(NH4)2Mg3(SO4)3(OH)2·2H2O (Cmc21): calculated and measured properties

### Volume
| source | value | notes |
|---|---|---|
| experiment | 8.91 Å³/atom | 296 K, diffraction |
| r2SCAN+rVV10 | 8.6 Å³/atom | calculated |